Calculated properties

gaseous Ni(CO)3(CNMe)⁺, doublet, cation of: tricarbonyl(methyl isocyanide)nickel by ωB97X-D3(BJ) => shortest Ni–C bond length (central atom to ligand) 1.970 Å, maximum Ni–C distance (central atom to ligand) 1.989 Å, minimum bond angle θ(C–Ni–C) 100 deg, maximum C–Ni–C valence angle 135 deg
isolated neutral Zn–La atom pair, head-on impact, CM-frame energies, lowest electronic state obtained by scalar-relativistic PBE0 (remark: not checked against measurements) => minimum interatomic separation R_min in a collision at 1000 eV 0.650 Å, minimum interatomic separation R_min in a collision at 3000 eV 0.463 Å
4H-carborundum, carbon on the silicon site complexed with interstitial hydrogen, energetically preferred configuration in each charge state by r2SCAN (remark: not checked against measurements) => trace of the relaxation volume tensor for q = +1, E_F at the VBM -3.4 Å^3, relaxation volume ΔV_rel of the +1 charge state, Fermi energy at the conduction band edge -3.1 Å^3, strain derivative of the defect formation energy, dE_f/dε, for biaxial tension in the (001) plane, q = +1, E_F at the VBM -9 meV/%, dE_f/dε for uniaxial stress ∥ [100] (ε > 0 in tension, q = +1, E_F = E_VBM, min. over orientations) -54 meV/%, strain coefficient of the formation energy (tension positive) for uniaxial loading along [100] with free lateral relaxation, most positive over orientations, charge +1, Fermi level at E_V 97 meV/%
wurtzite AlN with Mg on 33.3% of the cation sites and Ta on 16.7% of the cation sites, stress-free, one quasi-random Al24Mg16Ta8N48 cell, uniform polarization reversal through the layered hexagonal structure by r²SCAN+rVV10 => saddle-point volume per cation site 22.43 Å^3, (c/a)_TS 1.363, computed E_gap (at the transition state) 1.86 eV
Hf2In5 (P4/mbm) by r2SCAN => lattice parameter a 10.319 Å, unit-cell parameter c 3.056 Å [experiment: a = 10.247, c = 3.057 Å (single crystal, single-crystal X-ray diffraction)]
polar Pca2₁ phase of Hf0.5Zr0.5O2 with 6.25 cat.% Er and compensating vacancies on 1.56% of O sites, 0 GPa, Hf15Zr15Er2O63 quasirandom supercell, single configuration by PBEsol => mean static dielectric constant at fixed strain 24.1, static k value along the long a-axis at fixed strain 21.0, strain-clamped static dielectric constant ε_bb 25.9, ε_c at fixed strain (static, polar axis) 25.4
CuAl2 (copper dialuminide) (I4/mcm), free-standing (101) slab, 0.37 nm thick,, 6-atomic-layer slab, Al-terminated on both sides, unrelaxed spacing of 0.34 Å to the subsurface Cu layer by r2SCAN (remark: not checked against measurements) => energy per atom relative to the bulk crystal at 0 K 0.601 eV atom⁻¹, energy relative to bulk, normalised to the nominal surface area (T = 0 K) 1.26 J/m^2
Al/V co-doped tetragonal HfO2 (P42/nmc) with 3.12% Al and 3.12% V on the cation sites, 0 GPa, Hf30AlVO64 quasirandom supercell, single configuration by r²SCAN+rVV10 (remark: the tetragonal cell is distorted, and is tetragonal only on average) => Z*(Al), mean 3.33 e, Z*(Hf), mean 5.26 e, Z*(V), mean 4.96 e, Z*(O), mean -2.59 e
thermal ALD of Rh on Rh(111) from Rh(CH2CHCH2)(CO)2, then N2O, doses: 10 Pa for 2 s then 100 Pa for 10 s, with 5 s purges by a mean-field microkinetic model on optB88-vdW//rev-vdW-DF2 (worse than guessing on published processes) (remark: this model missed its lab check; the model has no sink for the precursor's carbon, so any that stays limits growth; unlimited, CVD-like growth from an endless supply of gas, with solid C favoured) => net Rh gain per ALD cycle at a substrate temperature of 300 °C 73 atoms/nm², net Rh gain per ALD cycle at a substrate temperature of 400 °C 3100 atoms/nm²
rutile SnO2 (P42/mnm), N on O's site next to a vacancy of O, in its lowest form at each charge by DD-r²SCAN (remark: the supercell may bias an open shell's anisotropy; not checked against measurements) => lowest eigenvalue of the elastic dipole tensor in charge state +2, with the Fermi level at the VBM (positive for lattice expansion) -5.4 eV, median eigenvalue of P_ij for q = +2 and E_F = E_v (positive = lattice expansion) 11.2 eV, P_max(q = +2, E_F = E_VBM), largest eigenvalue of the elastic dipole tensor (positive = expansion) 13.4 eV
wurtzite GaN with Be on 12.5% of the cation sites and Sn on 12.5% of the cation sites, stress-free, one quasi-random Ga36Be6Sn6N48 cell, single domain by LDA (remark: not checked against measurements) => elastic stiffness constant C11 344 GPa, elastic stiffness constant C12 129 GPa, elastic stiffness constant C13 99 GPa, elastic stiffness constant C33 370 GPa, elastic stiffness constant C44 90 GPa
alpha-aluminium oxide (R-3c), interstitial gold, total magnetic moment 1 μB for q = 0 and 0 μB for q = -1 by DD-r²SCAN + one-dimensional multiphonon theory with HSE06 coupling (remark: one charge is never the lowest (negative U); one vibration describes it poorly; depends on where the coupling is taken; such values missed their lab check badly, and real capture can be far faster) => direct nonradiative multiphonon electron capture cross section at room temperature, initial charge state 0 1.2e-21 cm²
sphalerite-type AlN with Sc occupying 50% of the cation sublattice, 0 GPa, Al24Sc24N48 quasirandom supercell, single configuration by LDA (remark: not checked against measurements) => energy difference from the wurtzite phase, E − E_wurtzite 44.4 meV per formula unit
amorphous In-Zn-O with In:Zn = 1:3, Zn atom (bonded to 4 O at 1.92 to 2.15 Å), quenched sample no. 3, free of defects by LAK on r²SCAN geometries (remark: such values missed their lab check; a learned potential made the glass) => nuclear quadrupole coupling constant C_Q of ⁶⁷Zn -25.5 MHz
H2 dissociation (H2* → 2 H*) on Mo(110) with 1.8 preadsorbed CH2CHCH2 per nm², slab area 1.12 × 10⁻¹⁴ cm² per cell by harmonic transition-state theory on r²SCAN+rVV10//rev-vdW-DF2 (remark: the same calculation in rev-vdW-DF2 missed its lab check on clean surfaces' barriers) => 300 °C reverse rate constant per site at unit coverages, log10(k/s⁻¹) 2.8, log10 of the unblocked reaction probability per gas-surface encounter at 300 °C (no blocking by the layer) 0.0
gaseous MoCl(NMe2), name: chloro(dimethylamido)molybdenum by ωB97M-V//ωB97X-D3(BJ) => energy change on structural relaxation of the cation after vertical ionization -0.59 eV